Computed values

D03 GaFe3, ferromagnetic (110) planes stacked antiferromagnetically by vdW-DF-cx -> density of states within about 0.4 eV of the Fermi energy 1.126 states/eV per atom, maximum spin magnetic moment on a single atom 2.151 μB [measured: GaFe3 (Fm-3m): ordered moment 2.5 μB (for Fe)]
Ge3Si5C5Sn3 (space group R3m), +4.5% (0001) biaxial strain, out-of-plane dimension fixed by DFT (PBE) -> density of states within about 0.4 eV of the Fermi energy 0.094 states/eV per atom, strain energy per atom 44.06 meV per atom, avg. in-plane stress (+ = tension) 8.786 GPa
PbTiCl6 (space group Pmma) by rVV10 -> density of states within about 0.4 eV of the Fermi energy 0.644 states/eV per atom, spin polarization P close to the Fermi level 15.37 %, maximum spin magnetic moment on a single atom 0.156 μB
Nb3TaO8 (space group C2/m) by DFT (r2SCAN) -> density of states within about 0.4 eV of the Fermi energy 0.421 states/eV per atom
Nb2WHfO8 (space group Cmm2) by DFT (PBEsol) -> density of states within about 0.4 eV of the Fermi energy 0.424 states/eV per atom
Nb5Si3 (space group P63/mcm), -3% biaxial strain in the (11-20) plane by DFT (PBE) (remark: doubtful: the average over energy may be far from the value at the Fermi level itself, and can even change the other way) -> density of states within about 0.4 eV of the Fermi energy 0.676 states/eV per atom
Sc2Pb2Se5 (space group P3m1), ordered P3m1 structure with 29% unlike-atom pairs by rev-vdW-DF2 -> density of states within about 0.4 eV of the Fermi energy 0.369 states/eV per atom, energy relative to the P-3m1 ordering with 29% unlike pairs 63.17 meV per atom
Zr2CN (space group R-3m) by LAK -> density of states within about 0.4 eV of the Fermi energy 0.239 states/eV per atom
Ir3Se8 (space group R-3) by PW91 (remark: doubtful) -> density of states within about 0.4 eV of the Fermi energy 0.289 states/eV per atom
GeBiTe2 (space group R-3m), ordered P2/m structure with 50% unlike-atom pairs by DFT (PBEsol) -> density of states within about 0.4 eV of the Fermi energy 0.451 states/eV per atom, E − E(R-3m ordering) -0.004 meV per atom
WReO6 (space group Pmma) by DFT (LDA) (remark: doubtful) -> density of states within about 0.4 eV of the Fermi energy 0.212 states/eV per atom
Ga3O4 (space group Fd-3m), at the lattice parameters of Co3O4 by DFT (PBE) -> density of states within about 0.4 eV of the Fermi energy 0.195 states/eV per atom
Ti8Si5Ge3 (space group P2/m), uniaxial strain ∥ [001]: +1% by DFT (r2SCAN) -> density of states within about 0.4 eV of the Fermi energy 0.509 states/eV per atom
PdFeMn (space group I4mm), at the lattice parameters of MnFeNi by DFT (PBEsol) -> density of states within about 0.4 eV of the Fermi energy 1.190 states/eV per atom, maximum spin magnetic moment on a single atom 1.289 μB
β-pyrochlore Os2CsO6, at 3 GPa by r²SCAN+D3(BJ)+SOC -> density of states within about 0.4 eV of the Fermi energy 0.549 states/eV per atom
Ru2Mg3 (space group P4132), (001) biaxial strain, ε = +1% by DFT (PBE) -> density of states within about 0.4 eV of the Fermi energy 0.534 states/eV per atom, strain energy per atom 1.574 meV per atom, avg. in-plane stress (+ = tension) 1.552 GPa
Sb (space group I41/amd) by DFT (r2SCAN) -> density of states within about 0.4 eV of the Fermi energy 0.516 states/eV per atom, highest zone-center phonon frequency of the computed cell 91.55 cm^-1
Al3Ta2C4 (space group P63/mmc), at 7.5 GPa by DFT (PBEsol) -> density of states within about 0.4 eV of the Fermi energy 0.136 states/eV per atom
Ta5N6 (space group P63/mcm), (0001) biaxial strain, ε = -1% by DFT (PBEsol) -> density of states within about 0.4 eV of the Fermi energy 0.270 states/eV per atom, strain energy per atom 4.472 meV per atom, avg. in-plane stress (+ = tension) -6.580 GPa
orthorhombic Co2P, uniaxially strained by -2.25% along [001], zero transverse strain by DFT (PBEsol) (remark: doubtful) -> density of states within about 0.4 eV of the Fermi energy 0.913 states/eV per atom
Hf4Ti4CN7 (space group Amm2), at the lattice parameters of Ti4V4CN7 by BLYP -> density of states within about 0.4 eV of the Fermi energy 0.283 states/eV per atom
CsGa7 (space group R-3m), -4.5% uniaxial strain along [1-100] by MS2 -> density of states within about 0.4 eV of the Fermi energy 0.158 states/eV per atom, strain energy per atom 11.06 meV per atom, uniaxial stress (+ tensile, − compressive) -3.231 GPa
WMo3Se3Te5 (space group Pm), +3% biaxial strain in the (001) plane by DFT (PBE) -> density of states within about 0.4 eV of the Fermi energy 0.363 states/eV per atom
Bi2Se (space group P-3m1) by PBE+D3 -> density of states within about 0.4 eV of the Fermi energy 0.450 states/eV per atom